hexagonal sodium peroxide (No. 189) / HSE06 / calculated minimum direct band gap 4.41 eV / calculated Eg^SOC 3.93 eV
monoclinic F4 K2 O2 Ru1 (No. 12) / HSE06 / calculated minimum direct band gap 3.16 eV / calculated Eg^SOC 3.13 eV
tetragonal Al2 Te5 (No. 87) / r2SCAN+rVV10 / calculated minimum direct band gap 1.71 eV / calculated Eg^SOC 1.29 eV
triclinic Li2 O8 W2 Zn1 (No. 2) / HSE06 / calculated minimum direct band gap 4.99 eV / calculated Eg^SOC 4.85 eV / calculated minimum direct band gap with spin-orbit coupling 4.97 eV
monoclinic C₁₆H₁₆N₂ (No. 14) / HSE06 / calculated minimum direct band gap 3.16 eV / calculated Eg^SOC 3.16 eV
monoclinic Cd1 Cs4 Mg1 Pb2 (No. 12) / r2SCAN / calculated minimum direct band gap 0.46 eV / calculated Eg^SOC 0.33 eV
Ba4TiP4 (P42/nmc) / r2SCAN+rVV10 / calculated minimum direct band gap 0.98 eV
trigonal O6 Sc2 W1 (No. 150) / HSE06 / calculated minimum direct band gap 4.67 eV / calculated Eg^SOC 4.50 eV / calculated minimum direct band gap with spin-orbit coupling 4.62 eV
CrPu(BO3)2 (R-3) / HSE06 / calculated minimum direct band gap 3.18 eV
monoclinic Br6 Co1 Cs2 Pb1 (No. 12) / HSE06 / calculated minimum direct band gap 3.29 eV / calculated Eg^SOC 3.22 eV
triclinic Fe1 Mg4 O5 (No. 2) / HSE06 / calculated minimum direct band gap 3.81 eV
orthorhombic Br2 Cl2 Hg1 K2 (No. 55) / HSE06 / calculated minimum direct band gap 3.28 eV / calculated Eg^SOC 3.21 eV / calculated minimum direct band gap with spin-orbit coupling 3.21 eV
cubic tricobalt tetrasulfide (No. 227) / HSE06 / calculated minimum direct band gap 2.10 eV
orthorhombic Fe1 O6 Pd3 (No. 65) / HSE06 / calculated minimum direct band gap 0.59 eV
SrGa2I8 (C2/m) / HSE06 / calculated minimum direct band gap 3.31 eV / calculated Eg^SOC 2.94 eV / calculated minimum direct band gap with spin-orbit coupling 2.99 eV
hexagonal Mg1 Na2 Sn1 (No. 194) / HSE06 / calculated minimum direct band gap 0.50 eV / calculated Eg^SOC 0.12 eV / calculated minimum direct band gap with spin-orbit coupling 0.36 eV
hexagonal Ag2 F6 Hf1 (No. 189) / HSE06 / calculated minimum direct band gap 4.59 eV / calculated Eg^SOC 4.34 eV / calculated minimum direct band gap with spin-orbit coupling 4.38 eV
triclinic Ag1 Au2 F8 (No. 2) / HSE06 / calculated minimum direct band gap 2.30 eV / calculated Eg^SOC 2.18 eV
monoclinic Ba2 Be2 Ce1 P4 (No. 12) / r2SCAN / calculated minimum direct band gap 0.88 eV
orthorhombic Cs1 Er3 Se5 (No. 62) / HSE06 (remark: 4f levels left out) / calculated minimum direct band gap 2.24 eV
trigonal ordered Mg₀.₈Cd₀.₂Se (No. 156) / HSE06 / calculated minimum direct band gap 2.62 eV / calculated Eg^SOC 2.48 eV / calculated minimum direct band gap with spin-orbit coupling 2.48 eV
orthorhombic Ag1 S3 Sc1 Sn1 (No. 62) / HSE06 / calculated minimum direct band gap 2.03 eV / calculated Eg^SOC 2.02 eV / calculated minimum direct band gap with spin-orbit coupling 2.02 eV
trigonal F6 Fr2 Pt1 (No. 164) / HSE06 / calculated minimum direct band gap 4.97 eV / calculated Eg^SOC 4.70 eV / calculated minimum direct band gap with spin-orbit coupling 4.73 eV
CeYAl2O6 (Imm2) / r2SCAN+U / calculated minimum direct band gap 1.85 eV
monoclinic silicon dioxide (No. 8) / HSE06 / calculated minimum direct band gap 7.41 eV / calculated Eg^SOC 7.41 eV [experiment: SiO2 (P42/mnm): optical gap 8.75 eV (single crystal, 290 K, optical absorption threshold); SiO2 (quartz, P3121): band gap 9.0 eV (approximate)]
monoclinic Cl5 In1 U1 (No. 15) / r2SCAN+U / calculated minimum direct band gap 1.78 eV / calculated Eg^SOC 1.68 eV
monoclinic Br8 Ce1 Rb2 Sr1 (No. 10) / HSE06 / calculated minimum direct band gap 1.89 eV / calculated Eg^SOC 1.70 eV / calculated minimum direct band gap with spin-orbit coupling 1.71 eV
arupite (Ni₃(PO₄)₂·8H₂O) / HSE06 / calculated minimum direct band gap 5.64 eV
trigonal Ca3 I2 N2 Sr1 (No. 156) / r2SCAN / calculated minimum direct band gap 2.66 eV / calculated Eg^SOC 2.60 eV
trigonal Bi1 Ge1 O6 Sb1 (No. 163) / HSE06 / calculated minimum direct band gap 4.17 eV / calculated Eg^SOC 3.18 eV / calculated minimum direct band gap with spin-orbit coupling 3.50 eV
trigonal Bi2 Ca1 Mg2 (No. 164) / HSE06 / calculated minimum direct band gap 1.12 eV / calculated Eg^SOC 0.51 eV / calculated minimum direct band gap with spin-orbit coupling 0.51 eV
rhombohedral Br6 Na2 Pu1 Rb1 (No. 146) / r2SCAN+rVV10 / calculated minimum direct band gap 1.10 eV / calculated Eg^SOC 0.95 eV